First-principles data

Q: What does optPBE-vdW give for NbOsRh2 (C2/m)?
A: The cell volume per atom is 15.0 Å³ per atom.

Q: What does DFT-HSE06 give for SnSiO4 (P2221)?
A: The cell volume per atom is 18.4 Å³ per atom.

Task: estimate the optB88-vdW result for InAsS3 (Cmc21).
Answer: cell volume per atom 22.3 Å³ per atom

Q: What does OFR2 give for ZrCrN (P4/nmm)?
A: The cell volume per atom is 12.0 Å³ per atom.

Q: What does Hartree-Fock give for LiScNiSi (F-43m) (+2.4% biaxial strain in the (001) plane)?
A: The cell volume per atom is 14.6 Å³ per atom.

Task: estimate the DFT-HSE06 result for kesterite Cu2ZnGeS4 (I-4) (+2% biaxial strain in the (100) plane).
Answer: cell volume per atom 19.2 Å³ per atom

Task: estimate the SOGGA result for chalcopyrite copper indium sulfide (under biaxial strain of +1.5% in the (001) plane).
Answer: cell volume per atom 20.7 Å³ per atom
As measured, unstrained CuInS2 (I-42d) has a volume of 21.20 Å³/atom (diffraction).

Task: estimate the rVV10 result for LaF2Cl (R-3m).
Answer: cell volume per atom 19.0 Å³ per atom

Task: estimate the DFT-HSE06 result for CdO (R3m) (+1% uniaxial strain along [0001]).
Answer: cell volume per atom 16.4 Å³ per atom
Experiment gives unstrained CdO (Fm-3m) a volume of 12.95 Å³/atom (diffraction).

Task: estimate the DFT (LDA) result for Ga2AlK3Sb3H3 (Cm).
Answer: cell volume per atom 24.0 Å³ per atom

Task: estimate the DFT-PBEsol result for Sc2Te (I4/mmm).
Answer: cell volume per atom 21.9 Å³ per atom

Task: estimate the rVV10 result for Tl3OCl (C2/m).
Answer: cell volume per atom 26.1 Å³ per atom